monoclinic zinc metasilicate [C2/m, monoclinic] was studied in WC, where its cell volume per atom equals 9.5 A^3/atom. In experiments on ZnSiO3 (C2/c), the volume is 11.05 Å³/atom (diffraction).
Within PET-OMAD-S (machine-learned potential), Ti3C2Ge MAX phase (-1.2% (0001) biaxial strain) is found to have a cell volume per atom of 11.8 A^3/atom.
Within PBE, tetragonal MgZnO2 [P-4m2, tetragonal] (+1% (001) biaxial strain) is found to have a lowest q = 0 optical phonon frequency ν_opt (minus sign if imaginary) of 186.1 1/cm and an orientationally averaged electronic relative permittivity ε_r,∞ of 3.780.
Within r²SCAN, cubic lead fluoride is found to have a G_VRH of 24.58 GPa, an aggregate Young's modulus Y (VRH) of 66.66 GPa, an elastic tensor component C11 of 113.3 GPa, an elastic tensor component C12 of 59.15 GPa and an elastic tensor component C44 of 23.05 GPa. In experiments on it, the shear modulus is 22.7 GPa (β), the Young's modulus is 60.6 GPa (β), the C11 is 88.8 GPa (fluorite, single crystal), the C12 is 47.2 GPa (fluorite, single crystal) and the C44 is 24.54 GPa (cubic, single crystal, 300 K).
simple cubic antimony (at a pressure of 1 GPa) was studied in LAK, where its near-Fermi-level density of states (DOS, window half-width ≈ 0.2 eV) equals 0.469 states/eV per atom and its average Fermi velocity equals 16.00 10⁵ m/s.
Within PBEsol, B2 RuGa [Pm-3m] is found to have a cell volume per atom of 13.4 A^3/atom. Experiment gives it a volume of 13.64 Å³/atom (diffraction).
Within PBEsol, L12 MnZn3 [Pm-3m] (remark: not the ground state) is found to have a total magnetic moment per atom of 0.60 Bohr magnetons per atom.
Within rigid-ion Morse (force field), pyrite-type SnO2 [Pa-3] (+1% biaxial strain in the (111) plane) is found to have an energy relative to the unstrained structure of 2.857 meV per atom and an avg. in-plane stress (+ = tension) of 4.048 GPa.